Simulation summary

At the DFT-PBE level, the (100) AgLi2Sb surface (Cmcm) (t_film = 8.1 Å) shows an average nearest-neighbour interatomic distance of 2.747 Å, a film thickness measured between the outermost atomic centers of 6.423 Å and a smallest interatomic separation of 2.723 Å.
At the DFT-PBEsol level, the (010) surface of HfSnS4 (Pc) (18.9 Å film) shows a surface energy γ of 0.54 J m-2.
At the r²SCAN+rVV10 level, Hg replacing Zn in Al5Zn2 (C2/m) (sublattice concentration 1/10) shows a near-Fermi-level density of states (DOS, window half-width ≈ 0.4 eV) of 0.331 states/eV per atom.
At the PET-MAD-S 1.6 (machine-learned potential) level, the (001) Na3AsS4 surface (I-43m) (t_film = 14.0 Å) shows a surface energy γ of 0.30 J m-2.
At the HSE06@PBE level, a 2D slab of BiBaS2F shows an EA of 4.37 eV.
According to DFT-PBE, HfTa4NbN6 (Cm) has an average volume per atom of 11.0 Å3/atom.
At the r²SCANh level, ordered WSe0.5Te1.5 (P3m1) shows a computed max. energy gap near EF of 1.201 eV and a computed energy gap between occupied and unoccupied states of 1.201 eV.
In the lab, Ag3Sn (Pmmn) shows a formation enthalpy of -18.76 kJ/mol (298.15 K, solid-state EMF at 327-427 K). According to PBE+D3(BJ), ε-Ag3Sn (Pmmn) (remark: doubtful: it includes the strain energy of another functional's geometry) has a formation energy of -0.04 eV per atom.
According to PBEsol+D3, a 2D slab of Sb2Te3 (R-3m) (3 monolayers) has an EA of 4.21 eV.
At the DFT (r2SCAN) level, a neutral Hf vacancy in HfTa2Si6 (C222) (36-atom cell) shows a mean outward NN displacement Δr around the defect of -0.099 Å and a maximum host-atom displacement of 0.160 Å.
According to DFT-PBEsol, rock-salt ZrC (Fm-3m) has a near-Fermi-level density of states (DOS, window half-width ≈ 0.2 eV) of 0.153 states/eV per atom and a mean Fermi velocity ⟨vF⟩ of 5.575 10⁵ m/s.
According to SevenNet-l3i5 (machine-learned potential), a neutral Na vacancy in NaSr2O6Cl (Fm-3m) (40-atom cell, from the pure elements) has a formation enthalpy of 2.84 eV.
At the DFT (r2SCAN) level, AuCuZr4Se8 (F-43m) (remark: doubtful) shows a near-Fermi-level density of states (DOS, window half-width ≈ 0.4 eV) of 0.382 states/eV per atom.
At the DFT (r2SCAN) level, CuNiSi (F-43m) shows a near-Fermi-level density of states (DOS, window half-width ≈ 0.4 eV) of 0.457 states/eV per atom.
According to PBE0@PBE, a neutral O vacancy defect (next to 1 Ge) in Zr2GeSiO8 (I-4) (24-atom supercell) has a computed max. energy gap near EF of 4.932 eV and a computed energy gap between occupied and unoccupied states of 4.932 eV.
At the DFT-PBEsol level, the (100) surface of GeSiO4 (Cmmm) (12.3 Å film) (remark: doubtful: it includes the strain energy of another functional's geometry) shows a surface energy γ of 1.25 J m-2.